Task: estimate the SevenNet-l3i5 (machine-learned potential) result for YScIn2N4 (space group I4/mmm).
Answer: K_0 160 GPa

Q: What does SevenNet-0 (machine-learned potential) give for Si15C (space group Amm2)?
A: The K_0 is 87 GPa.

Task: estimate the SevenNet-0 (machine-learned potential) result for diaspore-type HGaO2.
Answer: K_0 139 GPa

Q: What does PBE give for B2NP (space group R3m)?
A: The K_0 is 207 GPa.

Task: estimate the SevenNet-l3i5 (machine-learned potential) result for Na2TaNbO6 (space group Fm-3m).
Answer: K_0 186 GPa

Q: What does PBE+D3(BJ) give for ScSbSe2Te (space group R3m)?
A: The K_0 is 43 GPa.

Q: What does MACE-MPA-0 (machine-learned potential) give for SrCaPI (space group Pmm2)?
A: The K_0 is 30 GPa.

Task: estimate the PBE result for CuAu-ordered Ga2PAs (space group P-4m2).
Answer: K_0 69 GPa

Q: What does PET-OMat-S (machine-learned potential) give for Ni3Si (space group Pm-3m)?
A: The K_0 is 215 GPa.

Task: estimate the PET-OMat-S (machine-learned potential) result for cubic SrHfO3 (space group Pm-3m).
Answer: K_0 162 GPa

Q: What does MACE-MPA-0 (machine-learned potential) give for Y2Ni3AsCl (space group R3m)?
A: The K_0 is 71 GPa.

Task: estimate the PBEsol result for HfZrMo4N6 (space group P312).
Answer: K_0 332 GPa

Task: estimate the PBE result for MgAl (space group P-6m2).
Answer: K_0 52 GPa

Q: What does MACE-MPA-0 (machine-learned potential) give for PdNi2Si3 (space group P4mm)?
A: The K_0 is 155 GPa.

Q: What does PBEsol give for ScAuSn (space group F-43m) (on the lattice of LuAuSn)?
A: The K_0 is 70 GPa.

Task: estimate the PBE result for PtNi3Ge4 (space group Pm).
Answer: K_0 135 GPa

Task: estimate the MACE-MPA-0 (machine-learned potential) result for GeHfO4 (space group P-421m).
Answer: K_0 187 GPa
As measured, GeHfO4 (I41/a) has a bulk modulus of 242 GPa.

Q: What does optB88-vdW give for HfSSe (space group P-3m1)?
A: The K_0 is 37 GPa.

Q: What does PBE+D3(BJ) give for MgAlSe2I (space group P2/m)?
A: The K_0 is 36 GPa.

Q: What does PET-OMat-S (machine-learned potential) give for LiLaCdSb2 (space group Pmmm)?
A: The K_0 is 40 GPa.

Task: estimate the PBE result for cubic BaPbO3.
Answer: K_0 99 GPa

Q: What does PBEsol give for YPt3B (space group R-3m)?
A: The K_0 is 193 GPa.
When YPt3B (P4mm) is measured, the bulk modulus is 185 GPa (synchrotron powder XRD in a diamond anvil cell with He).

Q: What does PET-OMAD-S (machine-learned potential) give for In4AlAsSb4 (space group R-3m)?
A: The K_0 is 55 GPa.

Task: estimate the PBEsol result for Sc2AlN3 (space group P-3m1).
Answer: K_0 225 GPa